r²SCAN+rVV10 run on Ba3Sb2O8 in R-3m, -2.4% biaxial strain in the (0001) plane finished: cell volume per atom = 16.7 Å^3/atom
PET-MAD-S 1.6 (machine-learned potential) run on monoclinic InS₆Sc₃Tl₂ in C2/m finished: cell volume per atom = 23.3 Å^3/atom
PET-OMat-S (machine-learned potential) run on scheelite-type hafnium germanate, uniaxial strain ε = -1.2% along [100] finished: cell volume per atom = 10.5 Å^3/atom; vs lab value: unstrained HfGeO4 (I41/a): volume = 10.34 Å³/atom (diffraction)
HSEsol run on orthorhombic AgAs₄Au₂Ba₄Cu in Imm2 finished: cell volume per atom = 26.1 Å^3/atom
SevenNet-l3i5+D3(BJ) (machine-learned potential) run on monoclinic GeK₂Na₂O₄ in C2/m finished: cell volume per atom = 14.5 Å^3/atom
PBEsol run on CaHfZrIr2 in I-4m2 finished: cell volume per atom = 21.7 Å^3/atom
HISS run on Ta2MoB4 in Immm finished: cell volume per atom = 9.9 Å^3/atom
PBEsol run on Pd3Ag in Cmmm finished: cell volume per atom = 15.0 Å^3/atom
r²SCAN+rVV10 run on RhTaO4 in I41md finished: cell volume per atom = 11.1 Å^3/atom
PBEsol run on orthorhombic ordered Ba₀.₅Sr₀.₅Ir₂Ge₂ in Cmmm finished: cell volume per atom = 19.4 Å^3/atom
r²SCAN+SOC run on tetragonal AgNb₈ in I4/mmm finished: cell volume per atom = 18.0 Å^3/atom
LDA run on ScInN2 in P4/nmm finished: cell volume per atom = 11.5 Å^3/atom
N12 run on tetragonal C₂Cr₂Sr in I4/mmm, under biaxial strain of +1% in the (001) plane finished: cell volume per atom = 13.7 Å^3/atom
PBEsol run on ZrPtAg in I4mm finished: cell volume per atom = 17.6 Å^3/atom
HISS run on inverse Heusler CoFe₂Si in F4̄3m, under biaxial strain of +1.5% in the (001) plane (remark: doubtful) finished: cell volume per atom = 12.0 Å^3/atom
SevenNet-l3i5 (machine-learned potential) run on BaMnNiAs2 in F222 finished: cell volume per atom = 21.1 Å^3/atom
r²SCAN run on tetragonal Be₄CdTe₅ in I4̄m2 finished: cell volume per atom = 24.9 Å^3/atom
PBEsol run on rhombohedral ordered MgS₀.₅Te₀.₅ in R3m finished: cell volume per atom = 27.5 Å^3/atom
PBEsol run on rhombohedral MgSnTe₂ in R3̄m finished: cell volume per atom = 28.6 Å^3/atom
HSE06 run on cubic ordered Al₀.₇₅In₀.₂₅Se in Pm3̄m, uniaxial strain ε = +0.8% along [110] finished: cell volume per atom = 21.5 Å^3/atom
r²SCAN run on cubic AlPt₃ in Pm3̄m, under biaxial strain of +0.8% in the (110) plane finished: cell volume per atom = 14.8 Å^3/atom
PET-MAD-S 1.6 (machine-learned potential) run on rhombohedral Ga₅InSb₆ in R3 finished: cell volume per atom = 29.9 Å^3/atom
r²SCAN+SOC run on monoclinic MoSi₂Zr in P2₁/m finished: cell volume per atom = 15.8 Å^3/atom
PBEsol run on monoclinic ordered Sn₀.₈₇₅Ge₀.₁₂₅ in Cm, at 4 GPa finished: cell volume per atom = 30.8 Å^3/atom